HfB$_2$O$_5$ (Pnnm); r²SCAN; net spin moment 0.0 μB per atom
HgLiCsS$_2$ (Cmme); r2SCAN+rVV10; net spin moment 0.0 μB per atom
CoLi$_2$S$_2$ (Cm); r²SCAN; net spin moment 0.0 μB per atom
Al$_6$Ca$_2$Sr$_3$ (P$\bar{6}$m2); r²SCAN; net spin moment 0.0 μB per atom
NiCoFe4O8 (C2/m); r2SCAN+U; net spin moment 0.4 μB per atom [lab value: Co0.5Ni0.5Fe2O4 (cubic spinel, Fd-3m): saturation moment per atom 0.3471 μB (nanostructure, 10 K, vibrating sample magnetometry)]
lead iodate (Pb(IO$_3$)$_2$) (Aea2); GGA-PBE; net spin moment 0.0 μB per atom
La3P2S (I4/mmm); r²SCAN; net spin moment 0.0 μB per atom
Rb2AgI3 (Pnma); HSEsol; net spin moment 0.0 μB per atom
CoVB (Pnma); r²SCAN; net spin moment 0.1 μB per atom
PuCaBa$_2$O$_6$ (P2$_1$/c); r²SCAN (remark: the magnetic order is undecided); net spin moment 0.2 μB per atom
BaCeO3 (Pm-3m); r²SCAN; net spin moment 0.0 μB per atom
Sn$_2$Mn$_4$La (Cmmm); r²SCAN; net spin moment 0.0 μB per atom
LiGeIrO$_4$ (Imma); r²SCAN; net spin moment 0.0 μB per atom
pyrite-type magnesium ditelluride; r2SCAN+rVV10; net spin moment 0.0 μB per atom
TaTl$_3$S$_4$ (R32); r²SCAN; net spin moment 0.0 μB per atom
cotunnite-type zirconia (Pnma); r²SCAN; net spin moment 0.0 μB per atom